DFT results

Crystal	Symmetry	System	Method	Result	measured
GaAlPSb	Pmm2	-	HSE06 hybrid DFT	calculated min. direct gap 1.058 eV	-
Zn2TiO4	Imma	-	r2SCAN meta-GGA	calculated min. direct gap 2.082 eV	Zn2TiO4 (cubic inverse spinel, Fd-3m): optical gap 3.56 eV (direct Tauc plot, phase assigned within multiphase powder, diffuse reflectance Tauc plot)
GaAl₃N₃P	Amm2, no. 38	-	HSE06 hybrid DFT	calculated min. direct gap 0.319 eV; directionally averaged hole effective mass (harmonic mean) 0.328 m₀; Hill shear modulus 90.82 GPa; Young's modulus E in the Hill approximation 228.7 GPa; Poisson's ratio νH in the Hill approximation 0.259; empirical Vickers hardness estimate 13.71 GPa	-
digallium pentatelluride	I4/m, no. 87	+1.5% [100] uniaxial strain	DFT-LDA	calculated min. direct gap 0.765 eV	Ga2Te5 (I4/m): smallest direct gap 1.36 eV (film, optical absorption corrected for scattering)
InAlS₃	R3c, no. 161	-3% [0001] uniaxial strain	r2SCAN meta-GGA	calculated min. direct gap 2.475 eV	-
ordered Mg₀.₅Hg₀.₅S	P-4m2, no. 115	-	evGW@r2SCAN	calculated min. direct gap 2.529 eV	-
CaZn₂PI₃	Pm, no. 6	-	DD-PBE0	calculated min. direct gap 3.827 eV	-
In2GaAlP4	Pmm2	on the lattice of In2GaAlAs4	HSE06 hybrid DFT	calculated min. direct gap 1.433 eV	-